DFT results

vdW-DF3-opt2 predicts that Ti2AlN [P63/mmc] has an isotropic modulus of rigidity of 121 GPa, an E_iso of 291 GPa, a ν_iso of 0.199, a c11 of 320 GPa, a c12 of 70.9 GPa and a c13 of 94.5 GPa. As measured, it has a shear modulus of 124 GPa (MAX phase, hexagonal), a Young's modulus of 277 GPa (211 MAX phase) and a Poisson's ratio of 0.18 (MAX phase, hexagonal).
rVV10 gives rock salt AgBr [Fm-3m] an isotropic modulus of rigidity of 10.2 GPa, an E_iso of 28.4 GPa, a ν_iso of 0.396, a c11 of 68.5 GPa, a c12 of 33.7 GPa and a c13 of 33.7 GPa. In the lab, it shows a shear modulus of 8.8 GPa, a Young's modulus of 25.3 GPa, a Poisson's ratio of 0.397 (NaCl type, polycrystal, Voigt average from single-crystal elastic constants), a C11 of 56 GPa (NaCl structure) and a C12 of 32.8 GPa (cubic, single crystal, 298 K).
revPBE predicts that half-Heusler ZrCoSb [F-43m] has an isotropic modulus of rigidity of 75.9 GPa, an E_iso of 191 GPa, a ν_iso of 0.255, a c11 of 256 GPa, a c12 of 66.6 GPa and a c13 of 66.6 GPa. In the lab, ZrCoSb (F-43m) shows a Young's modulus of 207 GPa (half-Heusler, polycrystal, PEM).
revPBE predicts that C54-TiSi2 has an isotropic modulus of rigidity of 109 GPa, an E_iso of 258 GPa, a ν_iso of 0.186, a c11 of 301 GPa, a c12 of 25.7 GPa and a c13 of 81.2 GPa. In experiments on it, the shear modulus is 115 GPa, the Young's modulus is 264 GPa (293 K) and the Poisson's ratio is 0.24.
DFT (LDA) predicts that Cr2FeO4 [Fd-3m] has an isotropic modulus of rigidity of 58.8 GPa, an E_iso of 162 GPa, a ν_iso of 0.374, a c11 of 284 GPa, a c12 of 178 GPa and a c13 of 178 GPa. In experiments on it, the shear modulus is 104.9 GPa (chromite, spinel, single crystal, 298 K), the C11 is 322.5 GPa (chromite, single crystal, 298 K) and the C12 is 143.7 GPa (chromite, single crystal, 298 K).
DFT (r2SCAN) gives zircon-type HoPO4 an isotropic modulus of rigidity of 70.5 GPa, an E_iso of 184 GPa, a ν_iso of 0.307, a c11 of 299 GPa, a c12 of 32.7 GPa and a c13 of 104 GPa. As measured, it has a Young's modulus of 170 GPa (polycrystal, 98% dense) and a Poisson's ratio of 0.299 (polycrystal, 98% dense).
HSEsol gives ScF3 [Pm-3m] an isotropic modulus of rigidity of 45.2 GPa, an E_iso of 118 GPa, a ν_iso of 0.308, a c11 of 269 GPa, a c12 of 19.5 GPa and a c13 of 19.5 GPa.
LAK predicts that GdAlO3 perovskite [Pnma] has an isotropic modulus of rigidity of 122 GPa, an E_iso of 305 GPa, a ν_iso of 0.246, a c11 of 299 GPa, a c12 of 123 GPa and a c13 of 117 GPa. Measurements on GdAlO3 (Pnma) find a shear modulus of 120 GPa (perovskite, isotropic aggregate).
vdW-DF2 predicts that Nb2CAs MAX phase has an isotropic modulus of rigidity of 99.7 GPa, an E_iso of 249 GPa, a ν_iso of 0.251, a c11 of 273 GPa, a c12 of 97.9 GPa and a c13 of 117 GPa.
HSEsol predicts that chalcopyrite CdGeAs2 has an isotropic modulus of rigidity of 33.9 GPa, an E_iso of 87.1 GPa, a ν_iso of 0.284, a c11 of 101 GPa, a c12 of 51.3 GPa and a c13 of 53.1 GPa. Measurements on it find a shear modulus of 28 GPa, a Young's modulus of 74 GPa, a Poisson's ratio of 0.32, a C11 of 94.5 GPa (chalcopyrite, single crystal, 290 K, ultrasonic wave velocity), a C12 of 59.6 GPa (chalcopyrite, single crystal, 290 K, ultrasonic wave velocity) and a C13 of 59.6 GPa (single crystal).
PBE0 predicts that zinc blende CuCl [F-43m] has an isotropic modulus of rigidity of 11.2 GPa, an E_iso of 31.2 GPa, a ν_iso of 0.389, a c11 of 54.9 GPa, a c12 of 42.7 GPa and a c13 of 42.7 GPa. Experiment gives it a shear modulus of 8.9 GPa, a Young's modulus of 24.8 GPa, a Poisson's ratio of 0.396 (zincblende, Hill average from single-crystal stiffnesses, ultrasonic pulse), a C11 of 45.5 GPa (cubic) and a C12 of 36.3 GPa (sphalerite).
r²SCAN+D4 gives Mo2N [I41/amd] an isotropic modulus of rigidity of 96.9 GPa, an E_iso of 265 GPa, a ν_iso of 0.364, a c11 of 578 GPa, a c12 of 163 GPa and a c13 of 255 GPa. As measured, Mo2N (fcc, Fm-3m) has a Young's modulus of 401 GPa (film, nanoindentation).